PBE predicts that WCoNi2Si8 in P2/m has an electronic DOS in a window of about ±0.4 eV centered on the Fermi energy of 0.432 states/eV per atom.

PBE+D3(BJ) gives rhombohedral GaBAsSb in No. 160 a directionally averaged hole effective mass (harmonic mean) of 0.144 m₀.

MACE-MPA-0 (machine-learned potential) predicts that orthorhombic InAg2Sb in No. 51 has a mean atomic volume of 24.4 Å^3/atom.

PBEsol+D3 predicts that cassiterite (SnO2) has an E_f of -1.67 eV atom⁻¹. Measurements on it find a formation enthalpy of -580.7 kJ/mol (tetragonal, 298 K).

WC predicts that orthorhombic SnGeO4 in No. 65 (under biaxial strain of -1.5% in the (010) plane) has a directionally averaged hole effective mass (harmonic mean) of 1.386 m₀.

PBEsol predicts that TiAlO3 in R32 has a lattice constant a of 4.991 Å, a c-axis lattice parameter of 13.10 Å, a density of 4.330 g cm⁻³, a nearest-neighbor distance averaged over all atoms of 1.929 Å and a minimum distance from Al to any other atom of 1.874 Å.

MACE-MPA-0 (machine-learned potential) gives tetragonal NiPtK4H4 in No. 123 a mean atomic volume of 21.2 Å^3/atom.

PET-OMat-S (machine-learned potential) gives rhombohedral AlGaAsSb in No. 160 (uniaxial strain ∥ [0001]: +1%) (remark: without LO-TO splitting) a highest optical phonon frequency at Γ of 312 cm⁻¹.

PBEsol+D3(BJ) gives chalcopyrite CuGaSe2 in I-42d (-0.5% uniaxial strain along [001]) (remark: without LO-TO splitting) a highest optical phonon frequency at Γ of 258 cm⁻¹. When unstrained CuGaSe2 (I-42d) is measured, the highest zone-centre phonon is 257 cm⁻¹ (polarised infrared reflectivity).

r2SCAN gives trigonal GaIn3N4 in No. 156 a calculated energy gap of 0.28 eV.

r2SCAN predicts that a sheet of GaTe (on the lattice of GaSe) (remark: without LO-TO splitting) has a highest optical phonon frequency at Γ of 314 cm⁻¹.

AM05 predicts that Pd in Fm-3m has a mean atomic volume of 14.5 Å^3/atom. As measured, Pd (Fm-3m) has a volume of 14.71 Å³/atom (diffraction).